compound, space group, system, functional, remark, VBM depth below vacuum [eV], measured
ordered InSe0.5S0.5, #164, "isolated sheet, 3L", PBE+D3(BJ), doubtful, 5.63, -
rock-salt ScN, Fm-3m, "(001) surface, 4.5 Å film", WC, -, 3.34, -
MgCd2S2Se, #156, "(11-20)-oriented surface, film thickness 6.3 Å", PBEsol+D3, -, 5.89, -
ordered MoSeS0.5Te0.5, -, isolated sheet, DFT-PBEsol, -, 5.25, -
KAlMo2O8 (potassium aluminum molybdate), #164, "(10-10)-oriented surface, film thickness 9.7 Å", HSE06@PBE, -, 7.55, -
Ga3P3H2, #160, "isolated sheet, number of layers: 1", hybrid DFT (HSE06), doubtful, 4.00, -
InN (indium nitride), -, "(11-20)-oriented surface, film thickness 5.3 Å", DFT (LDA), -, 5.42, -
ordered Hf0.5Ti0.5O2, #13, "(001)-oriented surface, film thickness 10.1 Å", WC, -, 5.88, -
CsAlBr4 (cesium tetrabromoaluminate), #62, "(001)-oriented surface, film thickness 10.3 Å", DFT-PBE, -, 6.97, -
ordered Cd0.5Hg0.5S, -, "slab model of the (11-20) surface, thickness of about 8 Å, with substitution of the outermost S by Te", rSCAN, -, 5.71, -
ordered Sc0.6In0.4N, #12, "(100)-oriented surface, film thickness 9.3 Å", DFT-PBEsol, -, 3.71, -
ordered CdS0.5Se0.5, #156, "(11-20)-oriented surface, film thickness 8.6 Å", DFT (LDA), -, 6.23, -
HgTe (mercury telluride), -, "slab model of the (110) surface, thickness: approx. 7 Å", PBEsol+D3(BJ), -, 5.01, -
InSb (indium antimonide), -, "(110)-oriented surface, film thickness 9.2 Å", hybrid DFT (HSE06), -, 4.93, "ionisation energy = 4.77 eV (single crystal, (110) face, photoelectric threshold)"
Cu2O, Pn-3m, "(111) surface, 7.3 Å film", DFT-PBEsol, -, 4.87, "ionisation energy = 5.62 eV (cuprite, simple cubic, (111) face, 300 K, photoemission with 6 eV laser light)"
ZnS (zinc sulfide), -, "slab model of the (10-10) surface, thickness of about 10 Å, with substitution of the outermost S by O", DFT (LDA), -, 6.03, -
MgTe (magnesium telluride), -, "slab model of the (10-10) surface, thickness of about 12 Å, with substitution of the outermost Te by S", PBE+D3+SOC, -, 5.43, -
TiSnS4, #10, "isolated sheet, 2L", DFT (r2SCAN), -, 6.67, -
ordered InTe0.25Se0.25S0.5, -, "neutral point defect Te_{S} (site 1 of 2) in a sheet, supercell of 32 atoms", PBE+D3(BJ), doubtful, 5.74, -
HfO2 (hafnium oxide), -, "slab model of the (100) surface, thickness of about 12 Å, with substitution of the outermost O by S", DFT (r2SCAN), -, 6.82, -
ZnTe (zinc telluride), -, "(110)-oriented surface, film thickness 8.7 Å", DFT-PBEsol, -, 5.28, ionisation energy = 5.76 eV ((110) face)
1T-SnSe2, P-3m1, "sheet, 4 layers", HSE03, -, 6.25, -
ScGaN2, P3m1, "(11-20) surface, 10.1 Å film", DFT-PBEsol, -, 4.39, -
Sc3InN4, P4/mmm, "(110) surface, 6.8 Å film", DFT-PBE, -, 3.92, -